Calculated properties

- ZnMgO₂ (P4̄m2, no. 115), ε_biax = +1.5% in the (001) plane: r²SCAN calculated band gap 2.53 eV; vs lab value: ZnMgO2 (alloy, P63mc): band gap 4.5 eV (film)
- Sn₂Ge₃Se₃Te₂ (R3m, no. 160), uniaxial strain ε = +1.2% along [010]: HSE06 (remark: doubtful: the step to a band edge, which was taken from another method's bands, may not hold here) calculated band gap 0.17 eV
- HLuO₂ (Pmn2₁, no. 31): PBE calculated band gap 4.38 eV
- Nb₂TaVN₄ (P6̄m2, no. 187), ordered P6̄m2 structure with 9% unlike-atom pairs: LAK calculated band gap 0.00 eV